Calculated properties

rhombohedral BiSb (R3m, rhombohedral) | AM05 | volume 33.0 Å³ per atom
orthorhombic NbW (Cmmm, orthorhombic) | PBE | volume 16.9 Å³ per atom
La2V2O9 (C2/m) | SevenNet-l3i5 (machine-learned potential) | volume 13.7 Å³ per atom
MgCdPb2O4 (I4mm) | r²SCAN+rVV10 | volume 17.5 Å³ per atom
Ruddlesden-Popper Sr2TiO4 | rigid-ion Morse (force field) | volume 13.8 Å³ per atom [experiment: volume = 13.58 Å³/atom (diffraction)]
omega-phase Nb | PET-OMat-S (machine-learned potential) | volume 18.7 Å³ per atom [experiment: Nb (Im-3m): volume = 18.07 Å³/atom (diffraction)]
Al2PAs (P3m1), +1.5% biaxial strain in the (0001) plane | MACE-MPA-0+D3(BJ) (machine-learned potential) | volume 21.8 Å³ per atom
monoclinic In3Ga2AlN6 (Cm, monoclinic) | PBE | volume 13.6 Å³ per atom
rock-salt TiC (Fm-3m, cubic) | SCAN | volume 10.1 Å³ per atom [experiment: volume = 10.13 Å³/atom (diffraction)]
hexagonal Ga3N2P (P63mc, hexagonal), 1.5 GPa | AM05 | volume 14.1 Å³ per atom
tetragonal PbSiGe2 (P-4m2, tetragonal), (001) plane strained biaxially by +0.5% | PET-MAD-S 1.6 (machine-learned potential) | volume 26.4 Å³ per atom
orthorhombic perovskite KNbO3, (100) plane strained biaxially by +2% | PBEsol | volume 13.2 Å³ per atom [experiment: unstrained KNbO3 (Amm2): volume = 12.94 Å³/atom (diffraction)]
trigonal Sr3ZrTi2O9 (P-3m1, trigonal), under uniaxial strain of -3% in the [0001] direction | LDA | volume 12.1 Å³ per atom
monoclinic GeSi3C3Sn (Pm, monoclinic) | LDA | volume 13.6 Å³ per atom
cubic Rb2SbBr6 (Fm-3m, cubic), (001) plane strained biaxially by -1% | PBEsol | volume 32.9 Å³ per atom [experiment: unstrained Rb2SbBr6 (I41/amd): volume = 34.54 Å³/atom (diffraction)]
monoclinic Bi2TiWO8 (C2, monoclinic), under uniaxial strain of +2.4% in the [010] direction | PET-OMat-S+D3(BJ) (machine-learned potential) | volume 13.1 Å³ per atom
orthorhombic Ag (Cmcm, orthorhombic) | PBEsol | volume 17.4 Å³ per atom [experiment: Ag (Fm-3m): volume = 17.06 Å³/atom (diffraction)]
orthorhombic CsSrCl3 (Cmcm, orthorhombic), (100) plane strained biaxially by +1.5% | PBEsol+D3(BJ) (remark: doubtful: it relaxed to a cell whose proportions differ from the given one's by over 8%) | volume 30.6 Å³ per atom
Au5Pb2O6 (P-31m) | PBE | volume 16.2 Å³ per atom
Sr2CuCoO6 (P4/mmm), +2% uniaxial strain along [100] | PBEsol | volume 11.1 Å³ per atom
trigonal Pd3P2S8 (P-3m1, trigonal), (0001) plane strained biaxially by -1.5% | PBE+D3(BJ) | volume 21.9 Å³ per atom [experiment: unstrained Pd3P2S8 (P-3m1): volume = 22.54 Å³/atom (diffraction)]
demicheleite-(I) (BiSI), under uniaxial strain of +3% in the [010] direction | PET-OMAD-S+D3(BJ) (machine-learned potential) | volume 27.2 Å³ per atom [experiment: unstrained BiSI (Pnma): volume = 29.62 Å³/atom (diffraction)]
orthorhombic Ga2AlAs3 (Imm2, orthorhombic), under uniaxial strain of +0.8% in the [010] direction | PET-OMat-S (machine-learned potential) | volume 23.8 Å³ per atom
tetragonal TiWAl2 (I4/mmm, tetragonal) | PET-OMat-S (machine-learned potential) | volume 15.6 Å³ per atom